Calculated properties

PbMg2ZnTe4 in #25 | AM05 (remark: doubtful) | hole mass (harmonic mean over directions): 0.533 m_e
Ca2RuTaO6 in #12 | DFT-PBEsol | formation energy: -2.57 eV per atom
ordered RuSi0.75Ge0.25 in #146 | MACE-MPA-0 (machine-learned potential) | shear modulus (Hill average): 107.3 GPa | Young's modulus (Hill average): 266.2 GPa | elastic constant C11: 341.7 GPa | elastic constant C12: 110.6 GPa | elastic constant C13: 73.43 GPa | elastic constant C33: 341.6 GPa
UCoGa5 in #123, uniaxial strain ∥ [001]: +1% | DFT-r2SCAN | lattice constant a: 4.191 Å | lattice constant c: 6.694 Å | density: 9.119 g/cm³ | mean distance to the nearest neighbour: 2.595 Å | shortest distance from Co to its first shell of neighbours: 2.457 Å | longest distance from Co to its first shell of neighbours: 2.457 Å [measured: unstrained UCoGa5 (HoCoGa5 type, P4/mmm): a = 4.236, c = 6.728 Å (diffraction); unstrained UCoGa5 (HoGa5Co type, P4/mmm): density 8.88 g/cm³ (single crystal, X-ray density, X-ray diffraction)]
Cr2NiAg in #123 | DFT (LDA) | magnetocrystalline anisotropy per volume (positive for an easy axis): 0.304 MJ/m³ | orbital moment of the most magnetic element: -0.004 μB | Poisson's ratio (Hill average): 0.292
Ag2CuAsS4 in #40 | mTASK | calculated band gap: 0.00 eV
Co2Pt2Ni3 in #12 | DFT-r2SCAN | bulk modulus: 222 GPa
Sn4PbTe5 in #87 | DFT-PBEsol | formation energy: -0.30 eV per atom
CsTiSe2 in #15, under biaxial strain of -2% in the (100) plane | DFT-PBEsol (remark: doubtful: the gap is so narrow that the bands may be inverted) | hole mass (harmonic mean over directions): 2.845 m_e
ordered Sc0.6In0.4N in #71, under biaxial strain of +3% in the (100) plane | DFT-r2SCAN | energy relative to the unstrained cell: 27.97 meV/atom | mean in-plane stress, positive in tension: 12.01 GPa
LaYNi2Ge4 in #38, under biaxial strain of -0.75% in the (001) plane | DFT-r2SCAN | lattice constant a: 4.143 Å | lattice constant b: 4.186 Å | lattice constant c: 16.87 Å | density: 7.215 g/cm³ | mean distance to the nearest neighbour: 2.543 Å | shortest distance from La to its first shell of neighbours: 3.155 Å
FeAu in #166 | rSCAN | density of states within about 0.2 eV of the Fermi level: 0.768 states/eV per atom | spin polarisation near the Fermi level: -65.54 % | largest spin moment on one atom: 3.103 μB [measured: FeAu (P4/mmm): ordered moment 2.5 μB (film, for Fe)]